| Crystal | Symmetry | Theory | Remark | Result | measured |
|---|---|---|---|---|---|
| MgGe2B12 | Pnma | r2SCAN+rVV10 | - | calculated lowest direct bandgap 2.44 eV | - |
| orthorhombic CaSO4 | Pmn21 | HSE06 | - | calculated lowest direct bandgap 8.47 eV | - |
| orthorhombic InBa3P3 | Pnma | HSE06 | - | calculated lowest direct bandgap 1.23 eV | - |
| hexagonal NbAlLi2O4 | P63/mmc | r²SCAN | - | calculated lowest direct bandgap 2.20 eV | - |
| trigonal Al3Y6LiS14 | P3 | HSE06 | - | calculated lowest direct bandgap 3.76 eV | - |
| Be3SiP2S2 | P-4m2 | r2SCANh | - | calculated lowest direct bandgap 2.37 eV; crystal density 2.42 g/cc; energy above the convex hull of competing phases 22 meV per atom | - |
| monoclinic BeSiSe3 | Cm | r²SCAN | - | calculated lowest direct bandgap 1.06 eV | - |
| rhombohedral HoTlTe2 | R-3m | HSE06 | 4f levels left out | calculated lowest direct bandgap 1.99 eV; bandgap calculated with spin–orbit coupling (SOC) 0.86 eV | - |
| monoclinic TaSc3O7 | Cm | HSE06 | - | calculated lowest direct bandgap 5.43 eV | - |
| orthorhombic Zn2MgO3 | Imm2 | HSE06 | - | calculated lowest direct bandgap 3.19 eV; crystal density 4.73 g/cc; energy above the convex hull of competing phases 42 meV per atom | Zn2MgO3 (alloy, P63mc): band gap = 3.99 eV (film, optical transmission) |
| neodymium aluminum garnet (Al5Nd3O12) | - | HSE06 | 4f levels left out | calculated lowest direct bandgap 5.45 eV | - |
| TcGa2Sn | P21/c | HSE06 | - | calculated lowest direct bandgap 0.92 eV | - |